Ga₄Al₃PAs₆ (space group R3m, #160) (at 6 GPa) was studied in DFT-PBEsol, where its volume equals 21 Å^3/atom.
In the lab, unstrained KCl (Fm-3m) shows a volume of 31.08 Å³/atom (298 K, diffraction). B1 KCl (-3.6% (001) biaxial strain) was studied in DFT-PBE, where its volume equals 31 Å^3/atom.
Within DFT-PBEsol, ReIrCu₂As₆ (space group R-3, #148) (at 4 GPa) is found to have a volume of 16 Å^3/atom.
Experimentally, unstrained AlPO4 (I-4) has a volume of 12.94 Å³/atom (diffraction). Within DFT-PBEsol, AlPO₄ (space group I-4, #82) (-1.5% (001) biaxial strain) is found to have a volume of 15 Å^3/atom.
Zr3Ge3N8 (space group R3) was studied in DFT-PBE, where its volume equals 13 Å^3/atom.
Within DFT-PBEsol, In₂Ga₃Sc₃N₈ (space group Pm, #6) is found to have a volume of 13 Å^3/atom.
Measurements on TiO2 (P21/c) find a volume of 8.68 Å³/atom (diffraction). baddeleyite TiO₂ was studied in PET-OMAD-S (machine-learned potential), where its volume equals 10 Å^3/atom.
Within DFT-PBEsol, PbSrZrSnO₆ (space group P4/mmm, #123) (at 2.5 GPa) is found to have a volume of 14 Å^3/atom.
Ge₂Sb₂Te₅ (space group Cm, #8) (under uniaxial strain of +3% in the [001] direction) was studied in PET-MAD-S 1.6 (machine-learned potential), where its volume equals 33 Å^3/atom.
Experimentally, CdS (F-43m) has a volume of 24.81 Å³/atom (diffraction). Within PET-OMAD-S (machine-learned potential), CdS (space group P6₃mc, #186) is found to have a volume of 25 Å^3/atom.
Within rev-vdW-DF2, AlBN₂ (space group Aem2, #39) is found to have a volume of 10 Å^3/atom.
CdZnTe₂ (space group P3m1, #156) was studied in MACE-MPA-0 (machine-learned potential), where its volume equals 33 Å^3/atom.
When BiNbO4 (P-1) at ambient pressure is measured, the volume is 13.55 Å³/atom (diffraction). BiNbO₄ (space group I-4m2, #119) (at 5 GPa) was studied in SevenNet-l3i5 (machine-learned potential), where its volume equals 16 Å^3/atom.
Sc₂Se₃ (space group Pnma, #62) (+1% (100) biaxial strain) was studied in DFT-PBE, where its volume equals 22 Å^3/atom.
In the lab, FeB (Pnma) shows a volume of 8.23 Å³/atom (300 K, diffraction). B27 FeB was studied in DFT-PBE, where its volume equals 8 Å^3/atom.
Within PBE+D3(BJ), Mo₂Se₃Te (space group P3m1, #156) (+1.2% (0001) biaxial strain) is found to have a volume of 21 Å^3/atom.
As measured, IrSn (P63/mmc) has a volume of 19.05 Å³/atom (diffraction). NiAs-type IrSn was studied in DFT-PBE, where its volume equals 20 Å^3/atom.
In the lab, unstrained CuGaSe2 (I-42d) shows a volume of 21.76 Å³/atom (293 K, diffraction). chalcopyrite CuGaSe₂ (+1.2% (001) biaxial strain) was studied in DFT-PBEsol, where its volume equals 22 Å^3/atom.
In3Al2BN6 (space group P31m) (-0.5% uniaxial strain along [0001]) was studied in DFT-PBE, where its volume equals 12 Å^3/atom.
Sn₃GeTe₃Se (space group R3m, #160) (-1% (0001) biaxial strain) was studied in DFT-PBEsol, where its volume equals 29 Å^3/atom.
B1 HfC was studied in PET-OMAD-S (machine-learned potential), where its volume equals 12 Å^3/atom.
Within DFT (LDA), ScPb₂SbO₆ (space group Imm2, #44) (-1.6% (100) biaxial strain) is found to have a volume of 13 Å^3/atom.
Within DFT-PBEsol, TiCuAl (space group I4mm, #107) is found to have a volume of 14 Å^3/atom.
When Mn3ZnN (Pm-3m) is measured, the volume is 11.88 Å³/atom (diffraction). Within DFT-PBE, Mn₃ZnN (space group Pm-3m, #221) (remark: not the ground state) is found to have a volume of 11 Å^3/atom.
Within DFT-PBEsol, Pd₂GeSi (space group P2₁, #4) (+2.4% (001) biaxial strain) is found to have a volume of 15 Å^3/atom.
ZrTi₃Si₄ (space group Cmc2₁, #36) (-1.5% (100) biaxial strain) was studied in DFT-PBE, where its volume equals 15 Å^3/atom.
Within DFT-PBEsol, AlBNAs (space group R3m, #160) (-1.5% (10-10) biaxial strain) is found to have a volume of 12 Å^3/atom.
Within PET-OMAD-S (machine-learned potential), CdZnS₂ (space group R3m, #160) is found to have a volume of 22 Å^3/atom.
In the lab, unstrained NaNiO2 (C2/m) shows a volume of 9.98 Å³/atom (diffraction). NaNiO₂ (space group P2₁/c, #14) (+3% (001) biaxial strain) was studied in PET-OMat-S (machine-learned potential), where its volume equals 11 Å^3/atom.
Ru₂PtAg (space group P3m1, #156) (at 4 GPa) was studied in DFT (LDA), where its volume equals 14 Å^3/atom.
Sn₃Si₇ (space group R3m, #160) (-3% (0001) biaxial strain) was studied in GFN1-xTB (tight binding), where its volume equals 24 Å^3/atom.
Experimentally, SiC (R3m) has a volume of 10.33 Å³/atom (diffraction). 4H-SiC was studied in CHGNet 0.3.0 (machine-learned potential), where its volume equals 11 Å^3/atom.